According to r2SCAN, ZrTa$_2$C$_3$ (C2/c) has a formation energy of -0.87 eV per atom.
According to r2SCAN, HfWN$_2$ (P-6m2) has a volume of 11.0 Å³ per atom.
According to PET-OMat-S (machine-learned potential), Ag$_2$PbSnSe$_4$ (I-4) (shear strain of +2.25% between the [110] and [001] directions) has an energy relative to the unstrained cell of -0.385 meV/atom and a shear stress of -0.066 GPa.
At the MS2 level, SbVSe4 (P-6m2) shows a net magnetic moment of 0.17 μB per atom.
According to r2SCAN, HfSnSe4 (P4/mmm) (at 4 GPa) has a change in volume of -5.335 %.
According to MACE-MPA-0 (machine-learned potential), NaBiRu$_2$O$_6$ (R3) has a lowest optical phonon at the zone centre (negative if imaginary) of 106.6 cm⁻¹.
In experiments on unstrained PbSnO3 (Fd-3m), the band gap is 2.8 eV (powder, UV-vis diffuse reflectance). At the PBE level, cubic perovskite PbSnO$_3$ (at the lattice parameters of CaSnO$_3$) (remark: doubtful) shows a theoretical band gap of 1.55 eV.
Measurements on unstrained CdO (Fm-3m) find an optical gap of 2.3 eV (direct). At the PBEsol level, CdO (Fm-3m) (+1.6% uniaxial strain along [110]) shows a theoretical band gap of 0.00 eV.
At the PBE level, VNiF (R3m) shows a density of states within about 0.2 eV of the Fermi level of 0.985 states/eV per atom and a mean Fermi velocity of 2.550 10⁵ m/s.
At the r²SCANh level, ordered Cd$_{0.5}$Hg$_{0.5}$Cl$_2$ (P-4m2) shows a theoretical band gap of 3.09 eV.
According to PBE, CuGe$_2$N$_3$ (Cmc2$_1$) (under biaxial strain of -2.4% in the (001) plane) has a longest distance from Cu to its first shell of neighbours of 2.124 Å and a strain normal to the (001) plane of 1.386 %.
When Nb (Im-3m) is measured, the C11 is 246 GPa (bcc), the C12 is 139 GPa (bcc, single crystal) and the C44 is 28.5 GPa (300 K). According to MACE-MPA-0 (machine-learned potential), bcc Nb has an elastic constant C11 of 233.3 GPa, an elastic constant C12 of 120.1 GPa and an elastic constant C44 of -16.71 GPa.
According to LAK, Sc$_3$V$_3$Bi$_2$ (Amm2) (remark: doubtful: it includes the strain energy of another functional's geometry) has a formation energy of 0.16 eV per atom.
According to GLLB-SC, magnesite (MgCO3) (R-3c) has a theoretical smallest direct gap of 8.910 eV.
At the PBEsol level, Ga$_2$Al$_3$Sb$_2$As$_3$ (Cm) shows a hole mass (harmonic mean over directions) of 0.153 m_e.
According to PBE, ScIn$_2$GaN$_4$ (Cmmm) (under biaxial strain of -1.2% in the (001) plane) has a longest distance from In to its first shell of neighbours of 2.328 Å and a strain normal to the (001) plane of 1.115 %.
According to PBE+U, KNaMn$_2$O$_3$ (P2$_1$2$_1$2$_1$) has a net magnetic moment of 0.00 μB per atom.
At the PET-OMat-S+D3(BJ) (machine-learned potential) level, PbHgSe$_2$ (P3m1) shows an elastic constant C44 of 4.74 GPa and a Poisson's ratio (Hill average) of 0.383.
At the r2SCAN level, CaGa$_2$ (P6$_3$/mmc) shows a lowest optical phonon at the zone centre (negative if imaginary) of 107.5 cm⁻¹.
According to PBE+U, Mn$_3$Ta$_4$O$_{12}$F$_2$ (R-3m) has a largest spin moment on one atom of 4.690 μB.
At the rev-vdW-DF2 level, ZrTaTe4 (P-3m1) shows a volume of 28.1 Å³ per atom.
According to PET-MAD-S 1.6 (machine-learned potential), VN (P6$_3$mc) (at the lattice parameters of AlN) has a lowest optical phonon at the zone centre (negative if imaginary) of 82.66 cm⁻¹.
According to Tersoff (force field), zinc blende Si$_{0.5}$Ge$_{0.5}$ has a shear modulus (Hill average) of 56.96 GPa, a Young's modulus (Hill average) of 140.1 GPa, an energy relative to the P3m1 structure of -1.39 meV/atom, a Poisson's ratio (Hill average) of 0.230, a Vickers hardness (empirical estimate) of 8.601 GPa and a longitudinal speed of sound in a polycrystal of 6.424 km/s.
At the PBE+D3(BJ) level, PbSnAs$_2$ (R3m) (under biaxial strain of -0.8% in the (0001) plane) shows a volume of 33.3 Å³ per atom.